DFT results

## surface dissociation step AlCl4* + * → AlCl3* + Cl* on Al/Co-terminated CoAl(110)
harmonic transition-state theory on optB88-vdW//rev-vdW-DF2 results
remark: the same calculation in rev-vdW-DF2 missed its lab check on barriers; a bond is so stretched that an adsorbate may be little more than its pieces; the barrier may be too low, as DFT didn't follow the whole path
base-10 logarithm of the forward reaction rate constant in s⁻¹ at 200 °C: 8.8
base-10 logarithm of the forward reaction rate constant in s⁻¹ at 300 °C: 9.5
base-10 logarithm of the forward reaction rate constant in s⁻¹ at 400 °C: 9.9

## w-Al<sub>0.67</sub>Sc<sub>0.33</sub>N:La with La at 2.08% of cation sites, stress-free, one quasi-random Al31Sc16LaN48 cell
r2SCAN+rVV10 results
unit-cell volume per cation site: 23.34 Å^3
lattice parameter ratio c/a: 1.529
average internal structural parameter u: 0.3959

## gadolinium-doped Al<sub>0.83</sub>Sc<sub>0.17</sub>N, hexagonal BN-like polymorph with planarity enforced, 4.17% cation-site doping, stress-free, one quasi-random Al38Sc8Gd2N48 cell
DFT-LDA results
remark: not checked against measurements
unit-cell edge length a: 3.371 Å
cell length c: 4.239 Å

## gas-phase ion-pair formation e⁻ + MgCp(SH) → MgCp⁺ + SH⁻ + e⁻
ωB97M-V//ωB97X-D3(BJ) results
remark: not checked against measurements
E<sub>th</sub> (thermochemical, 0 K): 7.90 eV

## gaseous PtMe3(OH), name: hydroxotrimethylplatinum
binary-encounter-Bethe (BEB) theory on Hartree-Fock orbitals with an ωB97M-V threshold results
remark: not checked against measurements; Hartree-Fock's electronic state may differ from DFT's
peak value of the total electron ionisation cross-section Q<sub>ion</sub>: 16.4 Å²
incident electron energy at maximum ionization cross section: 80 eV

## β-palladium monohydride
rev-vdW-DF2 results
remark: has imaginary modes
volume per atom: 8.7 Å^3/atom
experimental value: volume 8.12 Å³/atom (diffraction)

## CH<sub>3</sub>CCH* → CH<sub>2</sub>CCH* + H* on Mo(111)
harmonic transition-state theory on optB88-vdW//rev-vdW-DF2 results
remark: the same calculation in rev-vdW-DF2 missed its lab check on barriers
base-10 logarithm of the forward reaction rate constant in s⁻¹ at 200 °C: 8.4
base-10 logarithm of the forward reaction rate constant in s⁻¹ at 300 °C: 9.1
base-10 logarithm of the forward reaction rate constant in s⁻¹ at 400 °C: 9.6
log₁₀(k_−1/s⁻¹), reverse step, per site with θ = 1 for each reacting adsorbate, T = 300 °C: 4.9
log10 of the reactive sticking coefficient at 300 °C: 0.0

## electron-induced heterolytic cleavage RhCl(NH2) → Rh(NH2)⁺ + Cl⁻ in the gas phase
ωB97M-V//ωB97X-D3(BJ) results
remark: not checked against measurements; a ground state's spin is unsure
E<sub>th</sub> (thermochemical, 0 K): 7.30 eV

## single W adatom on W(110) with the in-plane lattice expanded by 1.5% in both directions
GGA-PBEsol results
remark: the same calculation in r2SCAN+rVV10 missed its lab check on metal adatoms
energy change on adsorbing an isolated atom on the surface (negative if bound): -7.830 eV

## free pair of neutral neon and niobium atoms, lowest electronic state found, relative to the separate atoms
scalar-relativistic r2SCAN results
remark: not checked against measurements
interaction energy at a separation of 0.5 Å: 843.5 eV
interaction energy at a separation of 0.6 Å: 472.1 eV
interaction energy at a separation of 0.7 Å: 268.7 eV
interaction energy at a separation of 0.8 Å: 161.0 eV
interaction energy at a separation of 0.9 Å: 102.0 eV
interaction energy at a separation of 1 Å: 67.06 eV

## HfO<sub>2</sub> in the polar orthorhombic Pca2_1 structure with La replacing 6.25% of the cations and O vacancies on 1.56% (compensating) and 3.12% (uncompensated) of the O sites, stress-free, one quasi-random Hf30La2O61 cell, single domain, axis 1 the long one and 3 along the polarization as counted from fluorite
HSE06 hybrid DFT results
remark: not checked against measurements
stiffness matrix element C11: 332 GPa
stiffness matrix element C22: 374 GPa
stiffness matrix element C33: 370 GPa
stiffness matrix element C23: 122 GPa
stiffness matrix element C13: 98 GPa
stiffness matrix element C12: 128 GPa

## H<sub>3</sub>PO<sub>4</sub>-aided reaction of Si(NH<sub>2</sub>)<sub>3</sub>-NHSi(NH<sub>2</sub>)<sub>3</sub> (SiN cluster model) with liquid water to break the Si-N bond, 3 further explicit waters, etchant at 1 mol/L, associative path
LC-ωPBE-D3(BJ)/SMD//B3LYP-D4 results
remark: this method missed its lab check; in ωB97M-V/SMD it lies below a neighboring minimum, so is no barrier from that side
TS2 free energy referenced to the free reactants (H-transfer step, T = 25 °C): -44.6 kJ mol⁻¹

## zinc-blende GaAs (F-43m), Ag on Ga's site
HSE06 hybrid DFT results
nearest-neighbour Ag–As distance, charge state 0: 2.50 Å
off-center displacement of Ag (charge state 0): 0.02 Å

## amorphous gallium-zinc oxide (2:1 Ga:Zn), Zn atom (bonded to 4 O; 3.64 Å from the defect) at an O vacancy (charge +2; the missing O was bonded to 3 Ga; nearest metals Ga at 2.4 Å, Ga at 2.5 Å, Ga at 2.6 Å, Ga at 2.8 Å and Zn at 3.0 Å)
r2SCAN meta-GGA results
remark: such values missed their lab check; a learned potential made the glass; includes a lasting rearrangement of the glass
⁶⁷Zn quadrupolar coupling constant C_Q: 27.9 MHz
electric field gradient asymmetry parameter: 0.46

## near-interfacial V_O defect with one H atom added, a-HfO<sub>2</sub> on a-InGa<sub>3</sub>Zn<sub>2</sub>O<sub>8</sub>, 0.2 Å into the amorphous HfO2 from interface 1
r2SCAN meta-GGA results
remark: one site in one model; includes a wider rearrangement of the stack; a lower structure may be missing; the passivant doesn't stay bonded at the defect; its depth differs with its charge; not checked against measurements
binding energy of H relative to interstitial H at 3.8 Å into the amorphous HfO<sub>2</sub>, positive for bound, E<sub>F</sub> at the a-InGa<sub>3</sub>Zn<sub>2</sub>O<sub>8</sub> VBM: 0.05 eV
binding energy (positive if bound) relative to interstitial H 3.8 Å into the amorphous HfO<sub>2</sub>, Fermi level at mid-gap of amorphous InGa<sub>3</sub>Zn<sub>2</sub>O<sub>8</sub>: 0.05 eV
binding energy (positive if bound) relative to interstitial H 3.8 Å into the amorphous HfO<sub>2</sub>, Fermi level at the CBM of amorphous InGa<sub>3</sub>Zn<sub>2</sub>O<sub>8</sub>: 0.05 eV

## α-quartz silicon(IV) oxide, F<sub>O</sub> center, in its lowest form at each charge
HSE06 hybrid DFT results
remark: not checked against measurements
lowest eigenvalue of the elastic dipole tensor in charge state +1, with the Fermi level at the VBM (positive for lattice expansion): -2.2 eV
intermediate principal double-force moment of the defect (elastic dipole, positive = expansive), charge +1, Fermi level at the top of the valence band: -0.2 eV
maximum eigenvalue of the elastic dipole tensor P<sub>ij</sub> for q = +1 and E<sub>F</sub> = E<sub>VBM</sub> (positive = expansive): 0.6 eV